| formula | symmetry | case | method | remark | result | experiment |
|---|---|---|---|---|---|---|
| MgPbSnSe$_{3}$ | P3m1 | - | evGW0@r2SCAN | - | calculated minimum direct band gap 0.716 eV | - |
| CaSiF6 | R-3, No. 148 | - | DFT (LDA) | - | calculated minimum direct band gap 7.251 eV | - |
| Li$_{3}$TaO$_{4}$ | Pmn2$_{1}$ | at 5 gigapascals | DD-r2SCANH | - | calculated minimum direct band gap 7.054 eV | Li3TaO4 (alloy, Fm-3m) at ambient pressure: smallest direct gap 4.95 eV (diffuse reflectance) |
| InGa$_{3}$P$_{4}$ | P-4m2 | - | DFT-HSE06 | - | calculated minimum direct band gap 2.239 eV | - |
| C10H10F6IN2P | C2/m | -1% biaxial strain in the (100) plane | HSE06+D3(BJ) | - | calculated minimum direct band gap 4.695 eV | - |
| TiZr$_{3}$S$_{4}$Se$_{4}$ | P3m1 | [1-100] axis strained uniaxially by +1% | HSEsol | - | calculated minimum direct band gap 0.973 eV | - |
| C6H18Cl2N2Pd | C2/m | - | DFT-PBEsol | - | calculated minimum direct band gap 2.101 eV | - |
| orthorhombic SrCaY4O8 | Amm2 | (001) biaxial strain, ε = -1.2% | DD-r2SCANH | - | calculated minimum direct band gap 5.719 eV | - |
| Li2CaPbCl6 | R3 | -3% uniaxial strain along [0001] | PBE0 | - | calculated minimum direct band gap 5.815 eV | - |
| BaSrHgGe | F-43m | in the BaSrHgSn lattice | BEEF-vdW | doubtful: the gap is so narrow that the bands may be crossed or inverted | calculated minimum direct band gap 0.426 eV | - |
| Sc6TeO12 | R-3 | at 4 GPa | GW (G₀W₀@PBE) | - | calculated minimum direct band gap 5.948 eV; median photon energy of the optical transitions 10.45 eV | - |
| In2Al4P3Sb3 | P3m1 | -3% biaxial strain in the (0001) plane | SCAN0 | - | calculated minimum direct band gap 0.964 eV | - |
| AgAlO$_{2}$ | I-42d | - | DSH | - | calculated minimum direct band gap 3.834 eV | - |
| CaSnO$_{3}$ | P4/mbm | in the CaZrO$_{3}$ lattice | DFT-HSE06 | - | calculated minimum direct band gap 3.673 eV; median photon energy of the optical transitions 10.25 eV | - |
| tetradymite (Bi2Te2S) | R-3m | - | DFT (LDA) | - | calculated minimum direct band gap 0.186 eV | band gap 0.22 eV (polycrystal, from the Seebeck coefficient against temperature) |
| K2PbBr6 | I4/m | - | DFT (LDA) | - | calculated minimum direct band gap 0.694 eV | - |
| Pb4Zn4Se7Te | P3m1 | - | r2SCAN0 | - | calculated minimum direct band gap 1.798 eV | - |
| SSeTe4Zn6 | Cm | - | DD-RSH-CAM+SOC | - | calculated minimum direct band gap 2.134 eV | - |
| Ge6S3Se2Te | Cm | - | DFT-HSE06 | - | calculated minimum direct band gap 0.393 eV | - |
| Ba2CdGe2O7 | P-421m | on the lattice of Ba2CuGe2O7 | DFT-HSE06 | - | calculated minimum direct band gap 4.888 eV | - |
| CuAl$_{2}$S$_{3}$I | Cm | - | DFT-HSE06 | - | calculated minimum direct band gap 2.801 eV | - |
| CuCoSnSe$_{4}$ | Imma | - | HSEsol | - | calculated minimum direct band gap 0.683 eV | - |
| CdZn$_{6}$Se$_{7}$ | R3m | biaxially strained by -0.75% in the (0001) plane | DD-RSH-CAM | - | calculated minimum direct band gap 2.203 eV | - |
| BaSr$_{2}$Bi$_{2}$O$_{6}$ | I4/mmm | - | DFT-PBEsol | - | calculated minimum direct band gap 1.136 eV | - |
| NaCl3 | R-3m | -1% uniaxial strain along [1-100] | DFT-PBEsol | - | calculated minimum direct band gap 2.436 eV | - |
| KTlCa2Br6 | R3 | - | DFT-HSE06 | - | calculated minimum direct band gap 5.094 eV; median photon energy of the optical transitions 9.018 eV | - |
| montroydite (HgO) | - | biaxially strained by -0.8% in the (010) plane | HSE06+D3 | - | calculated minimum direct band gap 3.061 eV; directional harmonic mean hole mass ⟨1/m$_{h}$*⟩⁻¹ 1.258 m₀; strain energy E$_{s}$ 0.712 meV per atom; half-trace of the in-plane stress tensor (compression negative) -0.672 GPa | - |
| C$_{14}$H$_{14}$Cl$_{2}$HgN$_{2}$O | P-1 | at 3 gigapascals | r2SCAN+D3(BJ) | doubtful: the cell isn't fully relaxed | calculated minimum direct band gap 2.254 eV | - |
| Ga7As6Sb | R3m | on the lattice of Ga7P6Sb | DFT-HSE06 | - | calculated minimum direct band gap 1.034 eV | - |
| C16H11N3 | P-1 | at 1 GPa | HLE16 | - | calculated minimum direct band gap 2.015 eV | - |
| In$_{5}$Al$_{3}$P$_{4}$Sb$_{4}$ | R3m | biaxially strained by +0.8% in the (0001) plane | DFT-HSE06 | - | calculated minimum direct band gap 0.220 eV; strain energy E$_{s}$ 1.349 meV per atom; half-trace of the in-plane stress tensor (compression negative) 0.965 GPa | - |
| CsHgInF$_{6}$ | P312 | - | DFT (LDA) | - | calculated minimum direct band gap 2.921 eV | - |